With PBE+D3(BJ), we obtain for tetradymite-type Sb$_{2}$SeTe$_{2}$ (remark: without LO-TO splitting) an ω$_{max}$(Γ) of 180 cm^-1. In the lab, Sb2SeTe2 (R-3m) shows a highest zone-centre phonon of 168 cm⁻¹ (rhombohedral tetradymite-type, 300 K, polarised micro-Raman).

Calculations on the tungsten aluminum nitride W$_{2}$AlN$_{3}$ (Immm) with PBE yield a computed band-gap energy of 0.00 eV.

Calculations on VNb$_{2}$CN$_{2}$ (P3m1) (on the lattice of TiNb2CN2) with r2SCAN yield an electronic density of states near the Fermi level (within about 0.2 eV) of 0.571 states/eV per atom.

With PBE, we obtain for the hafnium tin sulfide HfSnS$_{4}$ (Imma) (-2.25% biaxial strain in the (010) plane, other dimensions held) a ⟨d$_{NN}$⟩ of 2.559 Å, a shortest Sn–X distance (X in the first shell) of 2.579 Å and a distance from Sn to its farthest first-shell neighbor of 2.629 Å.

With PBEsol, we obtain for gray tin (tin) a cell volume per atom of 34.8 A^3/atom. When Sn (Fd-3m) is measured, the volume is 34.19 Å³/atom (diffraction).

Calculations on an isolated sheet of Cd$_{2}$PCl (+2.4% uniaxial strain in its plane, at right angles to a shortest lattice vector, other dimensions held) with PBE (remark: doubtful) yield an ionisation energy of 4.61 eV.

With PBEsol, we obtain for Ca2ZnMoO6 (I4/m) a computed minimum direct energy gap of 2.173 eV.

Calculations on cubic perovskite rubidium lead bromide (at 2 GPa) with WC yield a harmonic average of the effective mass of holes over crystal directions of 0.119 m_0.

Calculations on CsGeI3 (R3m) (+1% biaxial strain in the (11-20) plane) with optB86b-vdW yield a CBM effective mass of 0.23 m_0.

With PBE, we obtain for 8H-zinc sulfide a cell volume per atom of 20.2 A^3/atom. Experiment gives it a volume of 19.71 Å³/atom (8-layer polytype, diffraction).

With PBE, we obtain for Cs$_{2}$HF (R$\bar{3}$m) (+1.2% uniaxial strain along [0001]) an average transverse strain of -0.331 %.

Calculations on body-centered cubic titanium with r2SCAN yield an electronic density of states near the Fermi level (within about 0.2 eV) of 2.218 states/eV per atom and a mean Fermi velocity ⟨v$_{F}$⟩ of 2.951 10⁵ m/s.

With PBE, we obtain for ordered LuIn$_{1.5}$Ga$_{1.5}$ (Pmm2) (remark: doubtful) an electronic density of states near the Fermi level (within about 0.2 eV) of 0.384 states/eV per atom.

Calculations on ordered In$_{0.5}$Al$_{0.5}$GaO$_{3}$ (Cm) with PBEsol yield a lattice constant a of 12.42 Å, a lattice constant b of 3.097 Å, a lattice parameter c of 5.922 Å, a density of 5.653 g cm⁻³, a ⟨d$_{NN}$⟩ of 1.881 Å and an angle between the a and c axes of the conventional cell of 103.3 degrees.

Calculations on the tungsten rhenium oxide WReO$_{6}$ (P4/mmm) (at 4 GPa) with PBEsol yield an electronic density of states near the Fermi level (within about 0.2 eV) of 0.162 states/eV per atom.

Calculations on the lanthanum manganese tin oxide La$_{2}$MnSnO$_{6}$ (Fm$\bar{3}$m) (at 10 GPa) with PET-OMat-S (machine-learned potential) yield a cell volume per atom of 12.8 A^3/atom.

Calculations on Zn3CdO4 (Cmm2) with LDA (remark: doubtful: it includes the strain energy of another functional's geometry) yield a heat of formation of -1.36 eV per atom.

Calculations on rock-salt molybdenum mononitride with r2SCAN yield an electronic density of states near the Fermi level (within about 0.2 eV) of 0.843 states/eV per atom and a mean Fermi velocity ⟨v$_{F}$⟩ of 6.057 10⁵ m/s.

With PBE, we obtain for In2Sn5 (C2/m) (+1% uniaxial strain along [100]) a distance from In to its farthest first-shell neighbor of 3.935 Å.

Calculations on Ru (Fm-3m) with RPBE yield a B$_{0}$ of 289 GPa. As measured, Ru (P63/mmc) has a bulk modulus of 320.8 GPa (298 K, isothermal).

With PBEsol, we obtain for BaPO$_{3}$ (I4/mmm) a cell volume per atom of 13.0 A^3/atom.

With rVV10, we obtain for TiReS$_{2}$Se$_{2}$ (P3m1) (remark: doubtful: it includes the strain energy of another functional's geometry) a heat of formation of -0.63 eV per atom.

Calculations on 4H-Au (P63/mmc) (+0.75% uniaxial strain along [0001]) with PBEsol yield a mean Fermi velocity ⟨v$_{F}$⟩ of 12.94 10⁵ m/s, an E$_{strained}$ − E$_{unstrained}$ of 0.102 meV/atom and a stress along the uniaxial loading direction (positive for tension) of 0.716 GPa.

With HSEsol, we obtain for the lanthanum lead hafnium oxide La$_{2}$PbHfO$_{6}$ (R$\bar{3}$) (at 8 GPa) a computed band-gap energy of 2.97 eV.